Computed values

Within PBEsol+U, cubic Ba1 O6 Sr1 Ti1 Zr1 (F4̄3m) is found to have a computed lowest direct bandgap of 2.718 eV. monoclinic Al1 Ga1 N4 Sc2 (Cm) was studied in PBEsol, where its computed lowest direct bandgap equals 1.440 eV. coesite (SiO₂) (C2/c) (ε_biax = -0.8% in the (010) plane) was studied in LDA, where its computed lowest direct bandgap equals 5.967 eV. Measurements on unstrained SiO2 (P42/mnm) find an optical gap of 8.75 eV (single crystal, 290 K, optical absorption threshold). Within WC, tetragonal Cu1 N2 P1 (I4̄2d) (-1.6% axial strain in the [001] direction) is found to have a computed lowest direct bandgap of 2.111 eV. trigonal Cl6 W1 (P3̄1m) (in the TcCl₆ lattice) was studied in BEEF-vdW, where its computed lowest direct bandgap equals 1.757 eV. Within B3PW91, zinc-blende SrO is found to have a computed lowest direct bandgap of 5.072 eV, a G_Hill of 16.32 GPa, an E_Hill of 45.09 GPa, a total energy with respect to the NaCl-type structure of 163.5 meV/atom, a transverse wave speed cT in a polycrystalline solid of 2.043 km s⁻¹ and a θD from the mean sound velocity of 245.1 K. Experiment gives SrO (Fm-3m) a smallest direct gap of 5.79 eV (at X, at an unstated temperature, by optical measurements, on a single crystal) and a Young's modulus of 142.3 GPa (300 K, Hill average of single-crystal elastic constants). Experiment gives SrO (rock salt, Fm-3m) a shear modulus of 59.1 GPa (single crystal, 298 K, Hill average from single-crystal constants, ultrasonic pulse), a transverse speed of sound of 3.43 km/s (single crystal, 300 K, Hill average from single-crystal constants, ultrasonic pulse) and a Debye temperature of 438.5 K (296 K, from elastic constants, Hill average of single-crystal elastic constants, ultrasonic pulse). Within r2SCAN+D3(BJ), orthorhombic C₁₄H₈ClNO₂ (P2₁2₁2₁) (under 3 GPa pressure) is found to have a computed lowest direct bandgap of 1.865 eV. CaGa2Se2Te2 (Cccm) was studied in HSE06, where its computed lowest direct bandgap equals 1.897 eV, its orientationally averaged effective hole mass (harmonic average) equals 0.519 m₀, its G_Hill equals 9.89 GPa, its E_Hill equals 26.80 GPa, its isotropic Poisson ratio (VRH) equals 0.355 and its longitudinal sound velocity vl (polycrystalline) equals 3.005 km s⁻¹. orthorhombic Cd2 Mg1 S1 Se2 (Cmc2₁) was studied in LDA, where its computed lowest direct bandgap equals 1.361 eV. rhombohedral Ga2 S1 Te1 (R3m) (-3% strain along [11̄00], no Poisson relaxation) was studied in r2SCAN+D3(BJ), where its computed lowest direct bandgap equals 0.877 eV. Within HSE06+D3, triclinic C₆H₈N₁₀O₁₀ (P1̄) (biaxially strained by +1% in the (001) plane, cell otherwise fixed) is found to have a computed lowest direct bandgap of 3.648 eV, an energy difference ΔE with respect to the unstrained lattice of -0.133 meV/atom and a half-trace of the in-plane stress tensor (compression negative) of 0.613 GPa. Within r2SCAN, Ca3Al3Sn2VO14 (P321) is found to have a computed lowest direct bandgap of 2.069 eV. trigonal Cd1 Cl6 Cs1 In1 (P312) was studied in HSE06, where its computed lowest direct bandgap equals 5.133 eV. CdBeZn2S4 (I-42m) was studied in rSCAN, where its computed lowest direct bandgap equals 2.756 eV. Within r2SCANh, monoclinic Hf1 S5 Se1 Sn2 (Cm) (under 1.5 GPa pressure) is found to have a computed lowest direct bandgap of 1.885 eV. Within HSE06, FePSe (P21/c) (-0.75% uniaxial strain along [001]) is found to have a computed lowest direct bandgap of 1.410 eV, an orientationally averaged effective hole mass (harmonic average) of 1.288 m₀, an energy difference ΔE with respect to the unstrained lattice of 0.959 meV/atom and a uniaxial tensile stress (negative in compression) of -2.800 GPa. Within HSE06+D3, monoclinic C₈H₆Te₂ (P2₁/c) (under 2 GPa pressure) is found to have a computed lowest direct bandgap of 2.360 eV and an orientationally averaged effective hole mass (harmonic average) of 0.769 m₀. Within PBEsol, tetragonal As3 Be4 Na1 (P4/mmm) (remark: doubtful: the gap is so narrow that the bands may be crossed or inverted) is found to have a computed lowest direct bandgap of 0.975 eV. monoclinic Pt2 S2 Se4 Ti1 (Cm) (in the ZrPt₂S₂Se₄ lattice) was studied in HSE06+D3, where its computed lowest direct bandgap equals 1.299 eV. monoclinic As2 Ba4 N1 P1 Zn2 (Pm) was studied in GW (G₀W₀@HSE06), where its computed lowest direct bandgap equals 1.340 eV. C10H8Br2Cl2Bi2Pt (P-1) was studied in r2SCAN+D3(BJ) (remark: doubtful: the gap is so narrow that the bands may be crossed or inverted), where its computed lowest direct bandgap equals 0.472 eV. rhombohedral Bi2 O6 Pb1 Zn1 (R3) was studied in evGW0@r2SCAN, where its computed lowest direct bandgap equals 2.577 eV. rhombohedral Cd1 Pb2 S5 Sn2 (R3̄m) (ε_biax = +1% in the (0001) plane) was studied in HSE06, where its computed lowest direct bandgap equals 0.656 eV, its energy difference ΔE with respect to the unstrained lattice equals 1.211 meV/atom and its half-trace of the in-plane stress tensor (compression negative) equals 0.927 GPa. monoclinic AgCNS (+3% axial strain in the [100] direction) was studied in mBEEF, where its computed lowest direct bandgap equals 3.054 eV. Within LDA, rhombohedral Al3 As7 Ga4 (R3) (under 4 GPa pressure) (remark: doubtful: the result may owe much to the strain of another method's geometry) is found to have a computed lowest direct bandgap of 1.308 eV. rhombohedral Cu1 Lu1 Te2 (R3̄m) was studied in r2SCAN, where its computed lowest direct bandgap equals 1.297 eV. InGaS3 (P61) (at 4.5 GPa) was studied in M08-SO, where its computed lowest direct bandgap equals 5.287 eV. As measured, InGaS3 (P61) at ambient pressure has a band gap of 2.73 eV (imaging spectroscopic ellipsometry). KAlTe2 (Immm) was studied in PBEsol, where its computed lowest direct bandgap equals 1.596 eV. Within HSE06, Mg6TiO8 (Fm-3m) is found to have a computed lowest direct bandgap of 5.567 eV and a median energy of optical transitions of 11.83 eV. Within sX-LDA, rhombohedral S5 Se1 Zr3 (R3) is found to have a computed lowest direct bandgap of 1.771 eV. GeH4 (C2/c) was studied in RS-DDH, where its computed lowest direct bandgap equals 3.058 eV and its median energy of optical transitions equals 6.798 eV. cubic Cd1 Hg3 S4 (P4̄3m) was studied in r2SCAN, where its computed lowest direct bandgap equals 0.197 eV.